Computed values

Compound	Symmetry	Theory	Remark	E_form [eV/atom]	measured
Y₃C₂I	P-3m1	PET-OMAD-S (machine-learned potential)	-	-0.7	-
Mn2SeTe	P-6m2	DFT-LDA	-	0.0	-
RhCo	R-3m	GGA-PBEsol	doubtful: it includes the strain energy of another functional's geometry	0.1	-
Mg₂AgZn	Fm-3m	PET-OMAD-S (machine-learned potential)	-	-0.2	-
NiPdGe	P4/nmm	DFT-LDA	doubtful: it includes the strain energy of another functional's geometry	-0.5	-
ordered Sn₂.₂₅Ge₀.₇₅O₄	C222	WC	doubtful: it includes the strain energy of another functional's geometry	-1.4	-
hexagonal WC	-	PET-MAD-S 1.6 (machine-learned potential)	-	-0.2	formation enthalpy -38.09 kJ/mol, or -0.1974 eV/atom (298 K)
ordered MoS₁.₅Se₀.₅	P2₁/m	rVV10	doubtful: it includes the strain energy of another functional's geometry	-0.9	-
PtSi	P63mc	GGA-PBEsol	doubtful: it includes the strain energy of another functional's geometry	-0.3	PtSi (Pnma): formation enthalpy -120 kJ/mol (298.15 K)
Sn₂ZnO₃	Immm	GGA-PBE	-	-1.1	-
TaTiO₄	Cmmm	DFT-LDA	-	-3.4	-
LaSc4InN6	C2/m	MACE-MPA-0+D3(BJ) (machine-learned potential)	-	-1.5	-
CoAg₃	Pmm2	GGA-PBEsol	-	0.3	-
PbSiGe₂	P-4m2	r²SCAN	doubtful: it includes the strain energy of another functional's geometry	0.2	-
FeCo₂Ni	P4mm	GGA-PBE	-	0.0	-
Sn₃TeSe₅	P3m1	DFT-LDA	doubtful: it includes the strain energy of another functional's geometry	-0.3	-